{"formula": "yellow-phase cesium lead iodide", "case": "structure relaxed with r2SCAN+rVV10", "xc": "HLE17", "computed band gap [eV]": 3.19}
{"formula": "WAl4", "sg": "Cm, no. 8", "xc": "r2SCAN+rVV10", "cohesive energy [eV per atom]": 4.81}
{"formula": "B2 YIr", "sg": "Pm-3m", "xc": "DFT (r2SCAN)", "spin moment of Ir [μB]": 0.22}
{"formula": "iron(II) bromide", "sg": "P-3m1, no. 164", "xc": "B3LYP", "remark": "it relaxed far from the starting structure", "volume [Å³/atom]": 38.7, "experimental value": "volume = 25.63 Å³/atom (293 K, diffraction)"}
{"formula": "corundum-type Mg4Ta2O9", "xc": "MS2", "remark": "without LO-TO splitting", "highest zone-center phonon frequency [cm-1]": 820, "experimental value": "highest zone-centre phonon = 823 cm⁻¹ (powder, 84 K, Raman scattering)"}
{"formula": "Ba2YInTe5", "sg": "Cmc21, no. 36", "xc": "revTPSS", "volume [Å³/atom]": 36.2, "experimental value": "volume = 35.49 Å³/atom (153 K, diffraction)"}
{"formula": "half-Heusler ErPdBi", "xc": "optB88-vdW", "lattice constant a [Å]": 6.673, "experimental value": "a = 6.595 Å (300 K, powder X-ray diffraction)"}
{"formula": "zirconium nickel tin half-Heusler", "xc": "vdW-DF-cx", "computed least direct gap [eV]": 0.89, "experimental value": "smallest direct gap = 1.0 eV (half-Heusler, single crystal, optical reflectivity with Kramers-Kronig analysis)"}
{"formula": "cobalt titanate", "sg": "R-3, no. 148", "xc": "B3LYP", "remark": "of the electrons alone, at long wavelengths", "refractive index": 2.30, "birefringence": 0.187}
{"formula": "AgBiP2S6", "sg": "P-1", "xc": "DFT (PBEsol)", "computed band gap [eV]": 1.06, "experimental value": "band gap = 1.7 eV (powder, 295 K, diffuse reflectance)"}
{"formula": "ilmenite (iron(II) titanate)", "xc": "PBE+D3", "spin moment of Fe [μB]": 3.35, "experimental value": "ordered moment = 4 μB (for Fe, approximate, neutron diffraction)"}
{"formula": "BaV2O5(SeO3)", "sg": "Pnma, no. 62", "xc": "B3LYP", "lattice constant a [Å]": 14.341, "lattice constant b [Å]": 5.395, "lattice constant c [Å]": 9.352, "experimental value": "a = 13.929, b = 5.379, c = 8.985 Å (296 K, diffraction, on the paper's own axes)"}
{"formula": "C15 ZrZn2", "sg": "Fd-3m, no. 227", "xc": "vdW-DF2", "longitudinal speed of sound [km/s]": 4.61, "transverse speed of sound [km/s]": 2.55, "Debye temperature [K]": 322, "experimental value": "Debye temperature = 327 K (cubic Laves phase, MgCu2 type, polycrystal, calorimetric, at 0 K, zero field)"}
{"formula": "CrB-type ZrPd", "xc": "rev-vdW-DF2", "volume [Å³/atom]": 18.9}
{"formula": "NaCl-type cesium fluoride", "xc": "r2SCAN+rVV10", "cohesive energy [eV per atom]": 3.75, "experimental value": "cohesive energy = 164.5 kcal/mol"}
{"formula": "B1 barium oxide", "case": "using the r²SCAN-relaxed structure", "xc": "r2SCAN with independent particles and G0W0's gap", "electronic permittivity": 3.55, "experimental value": "electronic permittivity = 3.8 (rock-salt)"}
{"formula": "hafnium germanate", "sg": "I41/a, no. 88", "xc": "MS2", "bulk modulus [GPa]": 245, "experimental value": "bulk modulus = 242 GPa (high-pressure angle-dispersive powder X-ray diffraction)"}
{"formula": "zinc tungstate", "sg": "P2/c, no. 13", "case": "using the r²SCAN-relaxed structure", "xc": "HISS", "computed least direct gap [eV]": 5.20}
{"formula": "Mg3Sb2", "sg": "P-3m1", "xc": "LAK", "computed band gap [eV]": 0.41, "experimental value": "band gap = 0.82 eV (hexagonal)"}
{"formula": "LiYbW2O8", "sg": "P2/c, no. 13", "xc": "r2SCAN+D3", "net magnetic moment [μB/atom]": 0.08}
{"formula": "K3SmGa3B12S12I", "sg": "P6322, no. 182", "xc": "revPBE+D3", "formation energy [eV/atom]": -0.85}
{"formula": "CoB", "sg": "Pnma", "xc": "PBE0", "spin moment of Co [μB]": 0.00}
{"formula": "ZnB12O14(OH)10", "sg": "P21/c", "xc": "optB88-vdW", "formation energy [eV/atom]": -2.06}
{"formula": "zinc-blende aluminum phosphide", "xc": "rVV10", "remark": "without LO-TO splitting", "highest zone-center phonon frequency [cm-1]": 423, "experimental value": "zone-centre TO phonon = 439 cm⁻¹ (sphalerite, 298 K)"}
{"formula": "chalcopyrite zinc germanium arsenide", "xc": "revPBE", "isotropic shear modulus [GPa]": 36.0, "isotropic Young's modulus [GPa]": 88.8, "isotropic Poisson's ratio": 0.232, "elastic constant C11 [GPa]": 88.8, "elastic constant C12 [GPa]": 38.0, "elastic constant C13 [GPa]": 38.8}
{"formula": "zinc arsenide", "sg": "P42/nmc, no. 137", "xc": "BEEF-vdW, with its ensemble's spread", "formation energy [eV/atom]": -0.15, "experimental value": "formation enthalpy = -136 kJ/mol"}
{"formula": "Cs2AgF4", "sg": "Cmce, no. 64", "case": "using the r²SCAN-relaxed structure", "xc": "CAM-B3LYP", "computed band gap [eV]": 5.76, "experimental value": "Cs2AgF4 (phase not stated): optical gap = 2.2 eV (optical absorption)"}
{"formula": "NaV2O5", "sg": "Pmmn, no. 59", "case": "using the r²SCAN-relaxed structure", "xc": "PBEsol+U", "remark": "on the structure from r²SCAN", "electronic permittivity": 8.36, "experimental value": "electronic permittivity = 7.7 (single crystal, along b, 300 K, oscillator fit to infrared reflectivity)"}
{"formula": "normal spinel zinc ferrite", "xc": "hybrid DFT (HSE06)", "bulk modulus [GPa]": 186, "experimental value": "bulk modulus = 174 GPa (powder, synchrotron X-ray diffraction in He or Ne)"}
{"formula": "long-period superstructure ε-Cu3Sn", "xc": "r2SCAN+rVV10", "lattice constant a [Å]": 5.455, "lattice constant b [Å]": 47.595, "lattice constant c [Å]": 4.261, "experimental value": "a = 5.521, b = 47.781, c = 4.334 Å (293 K, diffraction, on the paper's own axes)"}
{"formula": "cubic barium fluoride", "xc": "vdW-DF2", "remark": "without LO-TO splitting", "highest zone-center phonon frequency [cm-1]": 238, "experimental value": "highest zone-centre phonon = 240.9 cm⁻¹ (fluorite, single crystal, 300 K, Raman spectroscopy)"}
{"formula": "β-lithium gallate", "xc": "HSEsol", "computed least direct gap [eV]": 5.11, "experimental value": "band gap = 5.6 eV (orthorhombic)"}